Task: estimate the optB86b-vdW result for NaSbTe2 (R-3m, rhombohedral).
Answer: atomic volume 31.4 A^3/atom

Task: estimate the r2SCAN meta-GGA result for RuNiLiGe (P4/nmm, tetragonal).
Answer: computed E_g 0.00 eV

Q: What does PBEsol with the coupling to phonons give for Ti2ON (R-3m, rhombohedral)?
A: The Sommerfeld constant γ is 5.82 mJ/(mol K²).

In the lab, KNbO3 (orthorhombic perovskite, Amm2) shows a formation enthalpy of -1336 kJ/mol (powder, 298 K, oxide melt solution calorimetry with thermochemical cycle).
Task: estimate the DFT (PBEsol) result for potassium niobate (KNbO3) (Pnma, orthorhombic).
Answer: formation energy from the elements -2.60 eV per atom

Q: What does HSE06+D3 give for Ga2BrF (I-4m2)?
A: The net magnetization is 0.00 Bohr magnetons per atom.

Q: What does r2SCAN+rVV10 give for YAlC (Cmcm)?
A: The transport spin polarization (negative if minority spins dominate) is 0.0 %, the square root of the Fermi-surface average of v_F² is 7.03 10⁵ m/s, the ħω_p (minimum over directions) is 2.36 eV, the ρλ product is 25.7 10⁻¹⁶ Ω m², the resistivity times electron mean free path along the axis where the product is smallest is 17.4 10⁻¹⁶ Ω m² and the ρλ figure of merit along the least favorable axis is 53.3 10⁻¹⁶ Ω m².

Q: What does r2SCAN+rVV10 with independent particles and HSE06's gap give for AuKCl3 (I4/m, tetragonal)?
A: The IPA optical dielectric constant is 10.93 and the difference in optical absorption threshold between polarizations is 0.63 eV.

Q: What does r2SCAN with independent particles and HSE06's gap, where absorption reaches 1 per μm give for delafossite silver aluminate (R-3m, rhombohedral) (gap: HSE06, wavelength: 532, thickness: 500) (remark: by direct transitions alone, 1.35 eV above the indirect gap)?
A: The absorption onset (α = 1 μm⁻¹) is 4.16 eV.

In experiments on NaHS (rhombohedral, R-3m), the density is 1.79 g/cm³.
Q: What does rev-vdW-DF2 give for sodium hydrosulfide (NaHS) (P21/m, monoclinic)?
A: The mass density is 1.83 g cm⁻³ and the signed distance to the hull of all other phases (positive above) is -82 meV atom⁻¹.

Q: What does r2SCAN meta-GGA give for ZrSrN2 (P4/nmm, tetragonal)?
A: The high-frequency dielectric constant ε_∞ (r2SCAN) is 6.25.

Q: What does r2SCAN+rVV10 give for RbNaSc2O4 (P2/m)?
A: The formation energy from the elements is -3.01 eV per atom.

Q: What does r2SCAN meta-GGA give for Ti3NiH (P42/mmc)?
A: The mass density is 5.37 g cm⁻³, the signed distance to the hull of all other phases (positive above) is 105 meV atom⁻¹, the cohesive energy is 4.44 eV per atom and the electronic density of states at the Fermi level N(E_F) is 0.76 per eV per atom.

Experimentally, Mn2ThSi2 (I4/mmm) has a volume of 16.70 Å³/atom (diffraction).
Q: What does r2SCAN meta-GGA give for Mn2ThSi2 (I4/mmm, tetragonal)?
A: The atomic volume is 17.6 A^3/atom.

Task: estimate the r2SCAN+rVV10 result for Zn2NO3Cl3 (C2, monoclinic).
Answer: net magnetization 0.00 Bohr magnetons per atom

Task: estimate the r2SCAN, of the electrons alone result for SiOS (Cmc21, orthorhombic).
Answer: birefringence magnitude 0.368 and refraction index 1.852

Task: estimate the DFT (PBEsol) result for Cs2TlIrCl6 (Fm-3m).
Answer: formation energy from the elements -1.29 eV per atom

Task: estimate the phonons alone in r2SCAN, at 300 K result for Be3Pd2Ni (P4/mmm, tetragonal).
Answer: r2SCAN electron mean free path at 300 K 18.5 nm

Q: What does r2SCAN+rVV10 give for Sn3La5C (P63/mcm, hexagonal)?
A: The mass density is 6.51 g cm⁻³, the signed distance to the hull of all other phases (positive above) is 44 meV atom⁻¹, the cohesive energy is 5.13 eV per atom and the electronic density of states at the Fermi level N(E_F) is 0.76 per eV per atom.

Q: What does DD-r2SCANH with spin-orbit coupling give for vacancy-ordered double perovskite cesium hafnium bromide (Fm-3m, cubic)?
A: The smallest vertical gap relative to the band gap E_g, both from DD-r2SCANH is 0.00 eV.

Q: What does r2SCAN meta-GGA give for LiMgIn (Pnma)?
A: The transport spin polarization (negative if minority spins dominate) is 0.0 %.

Q: What does r2SCAN+rVV10 give for GaZnLi2 (R-3m, rhombohedral)?
A: The mass density is 4.39 g cm⁻³, the signed distance to the hull of all other phases (positive above) is 6 meV atom⁻¹, the cohesive energy is 2.31 eV per atom and the electronic density of states at the Fermi level N(E_F) is 0.22 per eV per atom.

Q: What does r2SCAN meta-GGA give for ordered BaMgSe0.5S1.5 (Cm, monoclinic)?
A: The high-frequency dielectric constant ε_∞ is 4.56.

Q: What does r2SCAN+rVV10, averaged at 300 K give for In2LiSbSe2 (I-4m2, tetragonal)?
A: The avg. m_h* is 0.46 m₀.

In the lab, GaS (P63/mmc) shows a density of 3.86 g/cm³ (hexagonal (lamellar)).
Task: estimate the r2SCAN+rVV10 result for hexagonal gallium(II) sulfide.
Answer: mass density 3.91 g cm⁻³, signed distance to the hull of all other phases (positive above) -92 meV atom⁻¹ and cohesive energy 3.83 eV per atom